## Ti5Al2B4 (Immm)
r2SCAN meta-GGA results
volume: 11.9 Å³/atom

## orthorhombic KMnN₂ (#62)
r2SCAN meta-GGA results
largest atomic moment: 0.92 μB
magnetisation: 0.00 T
size of the spin polarisation at Fermi level: 0.0 %
lead of parallel spins over the best other order: -20 meV per magnetic atom

## Ba2Ir (P-3m1)
r2SCAN+rVV10 results
net magnetic moment: 0.04 μB/atom

## tetragonal Cs₂Si₂S₅ (#121)
r2SCAN+rVV10 results
formation energy: -1.18 eV/atom

## monoclinic BaNbS₂ (#13)
r2SCAN meta-GGA results
calculated band gap: 0.89 eV

## rhombohedral Na₂CaSc₂S₅ (#160)
r2SCAN+rVV10 results
formation energy: -2.06 eV/atom

## rhombohedral SrMgSe₂ (#166)
HSE06 hybrid DFT results
calculated least direct gap: 3.20 eV

## LiMgAlH6 (P-31c)
r2SCAN meta-GGA results
formation energy: -0.24 eV/atom
experimental value: LiMgAlH6 (P321): formation enthalpy = -186.4 kJ/mol

## orthorhombic TlAgSe (#62)
optB86b-vdW results
density: 8.92 g/cm³
energy above competing phases: -15 meV/atom
experimental value: density = 8.93 g/cm³ (TiNiSi type, X-ray diffraction)

## CoOsF6 (P-1)
r2SCAN+U results
calculated band gap: 0.68 eV

## rhombohedral lithium hexafluoroarsenate (#148)
r2SCAN0 results
formation energy: -2.67 eV/atom

## orthorhombic YRhIn (#62)
GGA-PBE results
volume: 21.5 Å³/atom

## trigonal GdMg₅Bi₄ (#164)
r2SCAN+rVV10 results
volume: 28.4 Å³/atom

## KPb3 (Pm-3m)
r2SCAN meta-GGA results
volume: 31.9 Å³/atom

## rhombohedral sodium cyanide (#160)
r2SCAN meta-GGA results
net magnetic moment: 0.00 μB/atom

## monoclinic zinc iodate (#4)
HSE06 hybrid DFT results
calculated band gap: 4.67 eV
experimental value: band gap = 3.9 eV (powder, optical absorption edge)

## monoclinic HgCd₂O₃ (#5)
HSE06 hybrid DFT results
calculated band gap: 1.32 eV

## cubic PbNi₂F₆ (#225)
GGA-PBE results
formation energy: -1.88 eV/atom

## orthorhombic K₂MnSe₂ (#72)
r2SCAN meta-GGA results
density: 3.22 g/cm³
energy above competing phases: -39 meV/atom
cohesive energy: 3.30 eV/atom

## Rb2Te (P6222)
r2SCAN+rVV10 results
net magnetic moment: 0.00 μB/atom

## MoReCl7 (C2/m)
r2SCAN+rVV10 results
formation energy: -1.05 eV/atom

## cubic Pd₉Te₈ (#225)
GGA-PBE results
density: 7.75 g/cm³
energy above competing phases: 69 meV/atom
cohesive energy: 3.38 eV/atom
states at Fermi level: 0.91 per eV per atom

## monoclinic CsHgPO₄ (#5)
r2SCAN+rVV10 results
net magnetic moment: 0.00 μB/atom

## trigonal CsBi₂F₇ (#164)
r2SCAN meta-GGA results
net magnetic moment: 0.00 μB/atom

## monoclinic LiBaZr₂F₁₁ (#12)
r2SCAN meta-GGA results
calculated least direct gap: 7.02 eV

## cubic TiFe₄P₁₂ (#204)
r2SCAN meta-GGA results
largest atomic moment: 0.86 μB
magnetisation: 0.01 T
size of the spin polarisation at Fermi level: 89 %
lead of parallel spins over the best other order: 25 meV per magnetic atom

## rhombohedral TbScS₃ (#155)
r2SCAN meta-GGA results
volume: 23.4 Å³/atom

## tetragonal RuSn₂ (#140)
r2SCAN meta-GGA results
volume: 19.6 Å³/atom
experimental value: volume = 19.37 Å³/atom (diffraction)

## NaCuPd2O6 (Cmmm)
r2SCAN meta-GGA results
formation energy: -0.72 eV/atom

## Be2MnO4 (C2/m)
r2SCAN+U results
energy above competing phases: 41 meV/atom

## CsHg2F3 (P4/mmm)
r2SCAN meta-GGA results
formation energy: -1.72 eV/atom

## Co2NbGa (Fm-3m)
r2SCAN+rVV10 results
formation energy: -0.36 eV/atom